DFT results

Formula	Symmetry	Case	Method	Remark	net magnetization [Bohr magnetons per atom]	experiment
CoFe	P-3m1, No. 164	-	DFT (LDA)	-	2.11	CoFe (ordered CsCl type, Pm-3m): saturation moment per atom = 2.5 μB (298 K, atomically ordered, approximate value)
Fe₃Sn₄	C2/m, No. 12	at 1.5 GPa	DFT (PBEsol)	-	0.00	-
CrIr₃	Pm-3m, No. 221	-	DFT (LDA)	-	0.25	-
EuOBr	P4/nmm, No. 129	-	rev-vdW-DF2	-	2.00	-
NiAg₂Mn₂O₆	R3, No. 146	at 2 GPa	hybrid DFT (HSE06)	-	0.18	-
Au2CoSn	P4/mmm	-	DFT (PBEsol)	-	0.38	-
UFe2Si2	I4/mmm	+2.25% biaxial strain in the (001) plane	DFT (PBEsol)	-	0.12	-
CoPdNi₃	Imm2, No. 44	+1.2% uniaxial strain along [001]	DFT (r2SCAN)	-	0.89	-
Nb2MnPt9	P4/mmm	-	hybrid DFT (HSE06)	-	0.42	-
Sn₃Mn₃Se₂Te₄	P3m1, No. 156	-	DFT (PBEsol)	-	1.16	-
BaCrS2	P4/nmm	-	DFT (LDA)	-	0.95	-
C₁₀H₂₄N₂NiO₆	C2, No. 5	at 4 GPa	r2SCAN+rVV10	-	0.05	-
ScFeMo₄	C2/m, No. 12	-	DFT (PBEsol)	-	0.26	-
Mn₂Sn	P-62m, No. 189	spins ferromagnetic	vdW-DF-cx	-	2.06	Mn2Sn (P63/mmc): saturation moment per atom = 0.9 μB
Pd₃Co₂In₂	C2/m, No. 12	-3% biaxial strain in the (100) plane	PBEsol+SOC	-	0.43	-
RaSrCaFeS6	F-43m	spins alternating (001) planes	hybrid DFT (HSE06)	-	0.00	-
VTiTaO6	P42nm	-	DFT (PBEsol)	-	0.22	-
TiCo₃	I4/mmm, No. 139	-	DFT (r2SCAN)	doubtful	0.92	-
MnRh₂S₄	Fd-3m, No. 227	-	MS2	-	0.00	-
MnGe	P6/mmm, No. 191	spins ferromagnetic	WC	-	0.97	MnGe (B20, P213): saturation moment per atom = 0.95 μB (in a saturating field, 5 K, approximate; field-induced technical saturation above about 13 T, helimagnet, magnetization curves)
Ag₂MnSiSe₄	I-4, No. 82	on the lattice of Na2MnSiSe4	mBEEF	-	0.00	-
Sr₂CoZnO₂Se₂	P3m1, No. 156	-	PBE0	-	0.38	-
Heusler TaCo₂Al	-	+2% biaxial strain in the (110) plane, other dimensions held	vdW-DF-cx	-	0.45	unstrained TaCo2Al (Fm-3m): saturation moment per atom = 0.375 μB
C15 EuRh₂	-	-3.6% biaxial strain in the (001) plane, other dimensions held	WC	-	2.11	-